[DFT (PBEsol)] BaAuGa2, (001) film, about 14 Å thick (on the ordered crystal's own axes), with Al for the outermost Ga: mean nearest-neighbour (NN) spacing = 2.779 angstrom, thickness between the outermost atoms = 13.09 angstrom, separation between a replacement atom and the closest atom in the rest of the thin film = 2.553 angstrom
[PET-OMat-S+D3(BJ) (machine-learned potential)] K₅HBr₄ in I4/mmm (remark: without LO-TO splitting): highest optical phonon frequency at Γ = 589 cm^-1
[r2SCAN meta-GGA] HfMnIrRh in F-43m, Mn_Rh×, 32-atom cell, from the pure elements: formation enthalpy = 1.71 eV
[HSE06 hybrid DFT] HfTa2Ge2 in P4/mbm, Sb substituting for Ge, 1 in 12: DOS within ~0.4 eV of E_F = 0.325 states/eV per atom
[r2SCAN meta-GGA] HfZr5N5 in C2/m, (100) surface, 14.5 Å film: electron work function = 2.89 eV
[GAM] La₂RhPtP₂ in P-6m2, (11-20) surface, 6.2 Å film (remark: doubtful: it includes the strain energy of another functional's geometry): surface formation energy = 0.98 J/m²
[AM05] Mg₂YPd in Cmcm, Cu_Pd, 1 in 6 (remark: doubtful: it includes the strain energy of another functional's geometry): substitution energy E_sub = 1.37 eV
[SCAN+rVV10] ordered Ag₂Mo₀.₅W₀.₅O₄ in F-43m: volume = 14.2 Å³ per atom
[DFT (PBEsol)] CaPd₂GaGe in P4/nmm: DOS within ~0.2 eV of E_F = 0.543 states/eV per atom
[DFT (PBEsol)] Co₃Pt₃Ni₂ in Immm, (010) surface, 9.3 Å film: electron work function = 5.17 eV
[r2SCAN meta-GGA] Ag₂CdSiS₃Te in Cm, (010) surface, 15.7 Å film: calculated band-gap energy = 1.65 eV
[DFT-LDA] ScAgAs2 in P4/nmm, (101) surface, 10.7 Å film: electron work function = 3.74 eV
[WC] TiAl₂ in I4₁/amd: volume = 15.7 Å³ per atom [measured: TiAl2 (Cmmm): volume = 16.09 Å³/atom (diffraction)]
[PET-OMat-S (machine-learned potential)] Ni₂AgIn in P-3m1: bulk elastic modulus = 105 GPa
[PET-OMat-S (machine-learned potential)] PdNiIn₃ in P-3m1: enthalpy of formation = -0.31 eV atom⁻¹
[PET-OMat-S (machine-learned potential)] Ti₃VRu₂Si₄ in Amm2 (remark: doubtful: the cell and its end members may not have kept one structure): enthalpy of mixing ΔH_mix from the P4/mbm end members Ti₂RuSi₂ and V₂RuSi₂ = -2.449 meV atom⁻¹
[r2SCAN meta-GGA] Cd₃Zn₃Se₅Te in Cm, Al_Cd (site 2 of 3), 1 in 9: calculated largest spacing between adjacent energy levels near the Fermi level = 1.247 eV, calculated gap between the highest occupied and lowest unoccupied levels = 0.000 eV
[r2SCAN+D3(BJ)-ATM] LaInO₃ in P2₁/m: calculated largest spacing between adjacent energy levels near the Fermi level = 2.899 eV, calculated gap between the highest occupied and lowest unoccupied levels = 2.899 eV
[DFT (PBEsol)] Nb₅W in C2/m: volume = 17.1 Å³ per atom
[DFT (PBEsol)] Ga₄Al₃As₇ in Imm2, Al_Ga× (site 1 of 4), 28-atom cell: mean outward relaxation of the nearest neighbours around the defect = 0.001 angstrom, displacement d_max of the most displaced host atom = 0.004 angstrom
[HSEsol] CaLa₄Y in P4/mmm, (101) surface, 10.7 Å film: electron work function = 2.89 eV
[DFT (PBEsol)] In2Al2BP5 in Cm: enthalpy of formation = -0.25 eV atom⁻¹
[r2SCAN+SOC] TaWSi4 in C2/m, Bi substituting for Si (next to 5 Si, 4 Ta and 1 W), 1 in 24: substitution energy E_sub = 3.62 eV
[DFT (PBEsol)] InAlS3, Se substituting for S (site 1 of 3) in a sheet, 1 in 24: valence band maximum below the vacuum level = 6.76 eV